1. Hf2TiSnS8 (Cm): PBE+D3(BJ) theoretical smallest direct gap 0.602 eV
2. wurtzite AlSb (P63mc), (11-20) surface, 6.5 Å film: PET-MAD-S 1.6 (machine-learned potential) surface energy 0.61 J/m²
3. YNbO₄ (P2/c, no. 13): SCAN hole mass (harmonic mean over directions) 1.779 m_e
4. TlAlPAs (P3m1, no. 156), Sn(As) (next to 1 Al and 3 Tl), with 12.5% tin: HSE06 (remark: doubtful) net spin moment of the cell 0.500 μB, largest spin moment on one atom 0.116 μB
5. Al₆AgAu (P4/mmm, no. 123): PBE volume 16.8 Å³ per atom
6. GeIn₂Te₄, atomically thin sheet: LDA density of states within about 0.4 eV of the Fermi level 0.297 states/eV per atom
7. Ba₅Sr₃Zn₄S₁₂ (Pm, no. 6): PBE hole mass (harmonic mean over directions) 0.716 m_e, energy of mixing from Sr2ZnS3 and Ba2ZnS3 in the Pnma structure 2.439 meV/atom
8. MgCdZr2Ni4In2 (Amm2): LDA (remark: doubtful: it includes the strain energy of another functional's geometry) energy of mixing from MgZrNi2In and CdZrNi2In in the Cmmm structure -3.535 meV/atom
9. Sr₂CaF₆ (P3̄m1, no. 164), Cuᵢ⁰, periodic cell with 36 atoms: PW91 net spin moment of the cell 1 μB, largest spin moment on one atom 0.396 μB
10. Al3GaN4 (P3m1): PBE (remark: doubtful: it includes the strain energy of another functional's geometry) energy of mixing from AlN and GaN in the P63mc structure 6.635 meV/atom
11. Ga₂Al₃As₂Sb₃ (Cm, no. 8): PBE formation energy -0.24 eV per atom
12. Nb₂CN (Imm2, no. 44), (100) facet, d_slab = 4.5 Å: PBE density of states within about 0.2 eV of the Fermi level 0.753 states/eV per atom
13. NbSTe (R3m): PBE+D3(BJ) lattice constant a 3.463 Å, lattice constant c 18.80 Å, density 6.446 g/cm³, mean distance to the nearest neighbour 2.572 Å, mean spacing of the layers 6.265 Å
14. Al₅GaN₆ (P31m, no. 157): PBE volume 10.8 Å³ per atom
15. Cd₂AsPSe₆, atomically thin sheet: r2SCAN (remark: doubtful) electron affinity 4.45 eV
16. antifluorite Li₂Se, (111) facet, d_slab = 17.4 Å: r2SCAN theoretical smallest direct gap 3.831 eV
17. Sb₂SeTe₂ (R3m, no. 160), atomically thin sheet, 2 layers thick: HSE06 theoretical smallest direct gap 0.598 eV; vs lab value: bulk Sb2SeTe2 (R-3m): band gap 0.34 eV (296 K, optical transmission)
18. MgIn2N2 (R-3m), (11-20) surface, 6.7 Å film: PBE work function 4.07 eV
19. Bi₂O₂Te, (101)-oriented slab, about 8 Å thick, orientation given in the ordered crystal's axes, with lanthanum in place of the outermost bismuth: PBEsol+D3(BJ) ionization energy 2.41 eV
20. Sn₄SiGe₅ (R3m, no. 160), N(Ge) (next to 3 Ge and 1 Sn), with 20% nitrogen: rev-vdW-DF2 density of states within about 0.4 eV of the Fermi level 0.283 states/eV per atom
21. GaSb, (110)-oriented slab, t ≈ 13 Å, outermost Sb atoms replaced with As: HSE06@PBE electron affinity 4.05 eV
22. ilmenite-type MgMnO₃, Sn(Mg), 1 out of 8: PBEsol net spin moment of the cell 0.000 μB, largest spin moment on one atom 2.344 μB
23. Ir2Pd (I4/mmm), (100) surface, 4.1 Å film: PBEsol (remark: doubtful: it includes the strain energy of another functional's geometry) surface energy 2.86 J/m²
24. NbReSi₄ (C2/m, no. 12), V(Nb)⁰, periodic cell with 36 atoms: PBE mean outward shift of the defect site's first shell of neighbours -0.063 Å, largest shift of a host atom 0.087 Å